{"formula": "monoclinic ordered In0.5Ga0.5P", "sg": "#8", "case": "at 1 gigapascals", "xc": "PBE+D3", "hole mass (harmonic mean over directions) [m_e]": 0.174}
{"formula": "tetragonal AlIn2N3", "sg": "#119", "xc": "PET-MAD-S 1.6 (machine-learned potential)", "volume [Å³/atom]": 13.7}
{"formula": "orthorhombic Cr2AgNaF8", "sg": "#71", "xc": "PET-OMat-S (machine-learned potential)", "volume [Å³/atom]": 14.5}
{"formula": "GeBi3SbSe7", "sg": "P3m1", "xc": "r2SCAN", "remark": "doubtful: it includes the strain energy of another functional's geometry", "energy of formation [eV/atom]": -0.34}
{"formula": "rhombohedral ordered In0.5Ga0.5P0.5As0.5", "sg": "#160", "xc": "HSE06@PBE", "calculated band gap [eV]": 0.76}
{"formula": "monoclinic ordered Al1.5Ga0.5O3", "sg": "#8", "case": "+3% (010) biaxial strain", "xc": "HSE06@PBE", "calculated band gap [eV]": 5.00, "lab value": "Al1.5Ga0.5O3 (alloy, R-3c): band gap = 7.88 eV (film, XPS energy-loss onset)"}
{"formula": "rhombohedral ordered Sc0.4In0.4Ga0.2N", "sg": "#160", "case": "biaxially strained by +1.5% in the (0001) plane, cell otherwise fixed", "xc": "LDA", "hole mass (harmonic mean over directions) [m_e]": 0.685, "energy relative to the unstrained cell [meV/atom]": 7.542, "mean in-plane stress, positive in tension [GPa]": 7.442}
{"formula": "rhombohedral ordered SrClBr0.5I0.5", "sg": "#160", "xc": "PBE", "volume [Å³/atom]": 35.6}